DFT results

| crystal | symmetry | case | functional | remark | result | observed |
|---|---|---|---|---|---|---|
| wurtzite BeS | - | - | DFT-PBEsol | - | softest optical mode frequency at q = 0 (negative if unstable) 156.4 1/cm; mean phonon thermal conductivity κph at a temperature of 300 K 152.3 W/(m K); lattice thermal conductivity perpendicular to the c axis at 300 K 156.8 W/(m K); κL,c(300 K) 143.2 W/(m K); average lattice thermal conductivity of the isotopically pure crystal at 300 K 166.0 W/(m K) | - |
| GdO2Sc | R-3m, #166 | at the lattice parameters of LuScO2 | SevenNet-l3i5 (machine-learned potential) | without LO-TO splitting | ω_max(Γ) 655 1/cm | - |
| AlN3ScY | P3m1, #156 | uniaxial strain ε = +2.4% along [1-100] | LC-ωPBE | - | calculated minimum direct band gap 7.685 eV | - |
| TiNbMoIr | F-43m | - | DFT-HSE06 | - | softest optical mode frequency at q = 0 (negative if unstable) 187.0 1/cm | - |
| ordered Sn0.25Si0.75 | P-6m2, #187 | at the lattice parameters of GeSi3 | DFT-r2SCAN | - | DOS within ~0.2 eV of EF 0.114 states/eV per atom | - |
| GeSn4SeTe4 | I4mm | - | DFT-r2SCAN | - | calculated band-gap energy 0.34 eV | - |
| AgCuO2 | Pmmm, #47 | - | PET-OMAD-S (machine-learned potential) | - | volume per atom 12.6 A^3/atom | AgCuO2 (R-3m): volume = 12.39 Å³/atom (diffraction) |
| ordered Mg0.5Cd0.25Hg0.25Te | Pm, #6 | - | DFT-r2SCAN | - | harmonic average of the effective mass of holes over crystal directions 0.366 mₑ; ω_max(Γ) of the simulation cell 265.6 1/cm; formation energy referenced to the Amm2 phases of MgCdTe2 and MgHgTe2 0.044 meV atom⁻¹ | - |